DFT results

Calculations on BaIrF6 (R-3m, rhombohedral) with SevenNet-0 (machine-learned potential) yield a shear modulus (Hill average) of 11.91 GPa, a Young's modulus (Hill average) of 32.94 GPa, an elastic constant C11 of 57.49 GPa, an elastic constant C12 of 43.88 GPa, an elastic constant C13 of 31.89 GPa and an elastic constant C33 of 93.65 GPa.
Calculations on Pt3Rh2Al (Cmmm, orthorhombic) with DFT-HSE06 yield a calculated band gap of 0.00 eV.
Calculations on GeSi7 (Cm) (+0.8% biaxial strain in the (010) plane) with DFT-PBEsol yield a hole mass (harmonic mean over directions) of 0.202 m_e, an energy relative to the unstrained cell of 1.601 meV/atom and a mean in-plane stress, positive in tension of 1.574 GPa.
With PET-OMat-S (machine-learned potential), we obtain for TaTi5Co2 (P-4m2) a volume of 15.1 Å³/atom.
With LAK, we obtain for BaSrScNbO6 (R3, rhombohedral) (remark: doubtful: the result may have an error that comes from the set-up or the analysis) an electron effective mass of 0.91 m_e.
With DFT-PBEsol, we obtain for ZnPb3O4 (Amm2, orthorhombic) a hole mass (harmonic mean over directions) of 1.744 m_e and a median energy of the optical transitions of 4.248 eV.
Calculations on Cd2SnGeP4 (P1, triclinic) with DFT-PBEsol yield a volume of 23.7 Å³/atom.
With BEEF-vdW, we obtain for KLuTe2 (P6_3/mmc, hexagonal) a formation energy of -1.33 eV/atom.
With GFN1-xTB (tight binding), we obtain for Nb6Mo (R-3) (remark: without LO-TO splitting) a highest zone-center phonon of 172 cm-1.
With DFT-PBEsol, we obtain for RhAgP2O8 (C2/m, monoclinic) (remark: doubtful) a volume of 12.0 Å³/atom.
With DFT-HSE06, we obtain for In2GaAlN4 (Imm2) a calculated band gap of 1.42 eV.
In experiments on unstrained SnTiO3 (R-3), the band gap is 1.82 eV (powder, diffuse reflectance). Calculations on SnTiO3 (Amm2, orthorhombic) (constrained to the GeTiO3 lattice) with DFT-PBEsol yield a calculated band gap of 1.04 eV.
With DFT-HSE06, we obtain for CdI3 (C2, monoclinic) a calculated smallest direct gap of 2.911 eV and a hole mass (harmonic mean over directions) of 1.245 m_e.
Calculations on ZnGeO3 (Pnma, orthorhombic) with DFT-PBEsol yield a calculated smallest direct gap of 1.925 eV.
With DFT-PBEsol, we obtain for NiCo6Ge (P-6m2) (-1.5% biaxial strain in the (0001) plane) a density of states within about 0.2 eV of the Fermi level of 1.168 states/eV per atom, a spin polarisation near the Fermi level of -65.58 %, a largest spin moment on one atom of 1.488 μB, an energy relative to the unstrained cell of 7.251 meV/atom and a mean in-plane stress, positive in tension of -7.516 GPa.
In the lab, Ni (Fm-3m) shows an ordered moment of 0.6 μB (for Ni, reduced to saturation at 0 K). In the lab, Ni (phase not stated) shows a Poisson's ratio of 0.31 (298 K, typical handbook value, wrought metal). With DFT-PBEsol, we obtain for Ni (R-3m) an elastic constant C12 of 168.4 GPa, an elastic constant C13 of 135.1 GPa, an elastic constant C33 of 418.2 GPa, an elastic constant C44 of 74.93 GPa, a largest spin moment on one atom of 0.665 μB and a Poisson's ratio (Hill average) of 0.313.
Calculations on LuYO4 (Cm, monoclinic) with DFT-r2SCAN yield a calculated band gap of 4.26 eV.
Calculations on CuSbSeTe (R-3m, rhombohedral) with rev-vdW-DF2 yield a hole mass (harmonic mean over directions) of 0.424 m_e.
Calculations on Ti2InN (P6_3/mmc, hexagonal) with DFT (LDA) yield a density of states within about 0.2 eV of the Fermi level of 0.559 states/eV per atom.
Calculations on SrNiGe2 (Cmcm) with TM yield a calculated band gap of 0.00 eV.
Calculations on CrCu2Pd (Fm-3m, cubic) with DFT-PBEsol (remark: not the ground state) yield a formation energy of 0.18 eV/atom.
Calculations on C12H24N2Te2 (P-1, triclinic) with rVV10 yield an electron effective mass of 2.77 m_e.
With DFT-PBEsol, we obtain for Cs4Ag2PAs (Amm2, orthorhombic) ((100)-plane biaxial strain: -1.6%) a hole mass (harmonic mean over directions) of 0.837 m_e, an energy relative to the unstrained cell of 2.180 meV/atom and a mean in-plane stress, positive in tension of -0.625 GPa.
With DFT-r2SCAN, we obtain for LaAlGe (P-6m2, hexagonal) a density of states within about 0.2 eV of the Fermi level of 0.208 states/eV per atom and a mean Fermi velocity of 3.952 10⁵ m/s.
Calculations on TaAg5Zn4 (P4/mmm) with DFT-PBEsol yield a density of states within about 0.2 eV of the Fermi level of 0.374 states/eV per atom.
With DFT-PBEsol, we obtain for YbScRh2Te2 (P-4m2, tetragonal) a density of states within about 0.2 eV of the Fermi level of 0.574 states/eV per atom.
With DFT-PBEsol, we obtain for FeIr6Al (P4/mmm, tetragonal) (collinear up-up-down state) a mean distance to the nearest neighbour of 2.663 Å.
With rSCAN, we obtain for Cs2NaYbCl6 (Fm-3m) (+1.2% biaxial strain in the (001) plane) (remark: 4f levels left out) a calculated smallest direct gap of 5.984 eV.
Calculations on MgCdScN (R3m, rhombohedral) with r2SCAN+rVV10 yield a density of states within about 0.4 eV of the Fermi level of 0.510 states/eV per atom.
Calculations on TaMo8 (I4/mmm) (at 6 GPa) with DFT-PBEsol yield a volume of 15.2 Å³/atom.
Calculations on PdAl2Br4Cl2 (I4/mmm, tetragonal) with DFT-PBEsol yield a density of 4.160 g/cm³, a mean distance to the nearest neighbour of 2.605 Å, a lattice constant a of 7.337 Å, a lattice constant c of 8.169 Å and a mean distance from the Al site to its 12 nearest neighbours of 3.429 Å.
With DFT-r2SCAN, we obtain for LaCoIr (Imma, orthorhombic) (external pressure of 10 GPa) a longest distance from Ir to its first shell of neighbours of 3.042 Å and a change in volume of -5.570 %.